Computed values

PET-MAD-S 1.6 (machine-learned potential) run on cubic Ga4SbP3 (P-43m, cubic) finished: shear sound speed (polycrystalline) = 3.068 km/s, Θ_D (elastic) = 360.2 K
DFT-r2SCAN run on M-YNbO4 finished: a = 7.074 Å, lattice constant b = 10.98 Å, lattice parameter c = 5.090 Å [lab value: a = 7.645, b = 10.999, c = 5.317 Å (structure refinement by Weitzel & Schröcke, on the paper's own axes)]
DFT (LDA) run on β-GaSe (P63/mmc) finished: electron effective mass m* = 0.10 m0 [lab value: electron mass 1.6 m_e (hexagonal, along c)]
PBE+D3(BJ) run on trigonal In9Al2GaTe3Se9 (P31m, trigonal) finished: formation energy referenced to the P3m1 phases of In3GaTeSe3 and In3AlTeSe3 = -1.732 meV atom⁻¹
DFT (LDA) run on monoclinic Mo4Se3Te5 (Pm, monoclinic) finished: formation energy per atom = -0.35 eV/atom
PBE+D3(BJ) run on trigonal ZrPCl (P3m1, trigonal), neutral Zr interstitial, under +0.8% of biaxial strain in the (0001) plane, 27-atom cell, from the pure elements finished: E_form = -0.66 eV
DFT-PBE run on monoclinic ZrSi2N4 (Pm, monoclinic) finished: atomic volume = 12.4 Å^3/atom
HSE06@PBE run on (10-10) trigonal NaLi2H3 surface (P-3m1, trigonal), 10.5 Å film finished: CBM depth below vacuum = 1.20 eV
DFT-r2SCAN run on triclinic Pb5S4Te (P-1, triclinic) finished: calculated band-gap energy = 0.84 eV
DFT-PBEsol run on (11-20) rhombohedral Li4NCl surface (R-3m, rhombohedral), 7.2 Å film finished: ionisation energy = 3.50 eV
DFT-PBEsol run on tetragonal LiCuGa2Se4 (I-4, tetragonal), Sn-for-Ga substitution (site 2 of 2), 1 in 8 finished: calculated max. energy gap near E_F = 0.430 eV, calculated E_gap (HOMO-LUMO) = 0.000 eV
DFT-PBEsol run on (110) cubic TiRuTe surface (F-43m, cubic), 4.3 Å film finished: E_surf = 1.45 J/m²